Calculated properties

trigonal GaBP₂ in P3m1 (-1% biaxial strain in the (0001) plane) was studied in PBEsol, where its compression modulus equals 119 GPa.
trigonal Pb₃Se₂Te in P-3m1 was studied in PBEsol (remark: doubtful), where its electron band mass equals 0.11 m_0.
Within SevenNet-0 (machine-learned potential), cubic AlAs (+4.5% uniaxial strain along [001], other dimensions held) (remark: without LO-TO splitting) is found to have a highest Γ-point phonon frequency of 277 1/cm. Experimentally, unstrained AlAs (zinc blende, F-43m) has a highest zone-centre phonon of 363 cm⁻¹ (Raman).
Within PW91, cubic Ag₃Fe in Pm-3m (remark: not the ground state) is found to have a net magnetic moment μ of 0.7 μB/atom.
Within PET-OMAD-S (machine-learned potential), cubic NbO in Pm-3m (at 1.5 GPa) is found to have an arithmetic mean of the Voigt and Reuss shear moduli of 119.3 GPa, a Young's modulus (Voigt–Reuss–Hill average) of 307.6 GPa, a second-order elastic constant C11 of 489.1 GPa, a second-order elastic constant C12 of 120.5 GPa, a second-order elastic constant C44 of 88.48 GPa and a Poisson's ratio νH in the Hill approximation of 0.289.
hexagonal ScTi₂N in P6₃/mmc was studied in PET-OMat-S (machine-learned potential) (remark: without LO-TO splitting), where its highest Γ-point phonon frequency equals 544 1/cm.
Within PBEsol, rhombohedral Ca₂N in R-3m (+0.75% biaxial strain in the (0001) plane) is found to have an in-plane ρ0 × λ (⊥ c) of 22.04 10⁻¹⁶ Ω m², a (ρλ)_c of 252.2 10⁻¹⁶ Ω m², a strain energy of 1.083 meV per atom and a mean in-plane stress (negative in compression) of 0.975 GPa.
Within PET-OMAD-S (machine-learned potential), arsenopyrite-type OsAsS is found to have a compression modulus of 168 GPa.
Within PBEsol, Hf2Li in I4/mmm is found to have a lowest zone-center optical phonon frequency (negative if imaginary) of 128.4 1/cm.
tetragonal OsO₂ in P4₂/mnm (+3% biaxial strain in the (001) plane, other dimensions held) was studied in revPBE, where its theoretical Eg equals 0.0 eV.
tetragonal HfTiC₂ in I4₁/amd was studied in PET-OMAD-S (machine-learned potential), where its lowest zone-center optical phonon frequency (negative if imaginary) equals 163.8 1/cm.
Within BLYP, IrO2 in P42/mnm is found to have a theoretical Eg of 0.0 eV. As measured, it has a band gap of 0 eV (rutile, metallic, no gap).
Within PBEsol, hexagonal La₂O₃ (at 2.5 GPa) is found to have a relative change in volume ΔV/V0 of -2.026 %.
tetragonal PtMo₂W in P4/mmm was studied in EAM (force field) (remark: without LO-TO splitting), where its highest Γ-point phonon frequency equals 188 1/cm.
2H-SnS₂ (+1% biaxial strain in the (0001) plane) was studied in PBEsol on HSE06 bands+SOC, where its orientation-averaged electron mobility at room temperature equals 73.63 cm2/V·s, its μn (∥ strain plane, avg., 300 K) equals 77.40 cm2/V·s, its electron drift mobility at room temperature, perpendicular to the strain plane equals 66.08 cm2/V·s, its one-third of the trace of the hole mobility tensor at room temperature equals 19.68 cm2/V·s, its in-plane averaged hole mobility μh (strained plane, T = 300 K) equals 5.987 cm2/V·s and its μh,⊥ (⊥ to strained plane, T = 300 K) equals 47.05 cm2/V·s. In experiments on SnS2 (P-3m1), the electron mobility is 18 cm²/(V s) (Hall mobility, n-type).
tetragonal AlRu₂Ta in P4/mmm was studied in SevenNet-0 (machine-learned potential), where its compression modulus equals 250 GPa.
Within PBEsol, W3Re in P42/mmc (remark: without LO-TO splitting) is found to have a highest Γ-point phonon frequency of 248 1/cm.
Within Tersoff (force field), diamond-cubic Ge is found to have a cell volume per atom of 23 Å³ per atom. When Ge (Fd-3m) is measured, the volume is 22.63 Å³/atom (diffraction).
rhombohedral ZnK₄As₂ in R-3m (at 0.5 GPa) was studied in r²SCAN, where its cell volume per atom equals 35 Å³ per atom. Measurements on ZnK4As2 (R-3m) at ambient pressure find a volume of 36.67 Å³/atom (293 K, diffraction).
Within HSE06@PBE, rhombohedral GeC in R-3m (+1.2% biaxial strain in the (0001) plane) is found to have a theoretical direct gap Eg,dir of 2.343 eV.
EuGe2-type CaSi₂ was studied in PBE, where its mean density of states in a window of roughly ±0.2 eV centred on EF equals 0.182 states/eV per atom, its Fermi velocity averaged over the Fermi surface equals 6.364 10⁵ m/s, its intraband plasma frequency ωp (isotropic average) equals 3.072 eV, its ħω_p,ab equals 3.325 eV, its intraband plasma energy for polarisation parallel to the c axis equals 2.490 eV and its ρ0λ averaged over transport directions equals 35.41 10⁻¹⁶ Ω m².
Within r²SCAN, zincblende CdTe (at 4.5 GPa) is found to have an electron band mass of 0.10 m_0. Measurements on CdTe (F-43m) at ambient pressure find an electron mass of 0.11 m_e (298 K).
BeZnS2 in P-4m2 (-3.6% uniaxial strain along [001], other dimensions held) was studied in HSE06, where its theoretical Eg equals 4.0 eV.
Within PBEsol, ScAlN2 in P3m1 (on the lattice of GaAlN2) is found to have an electron band mass of 0.74 m_0.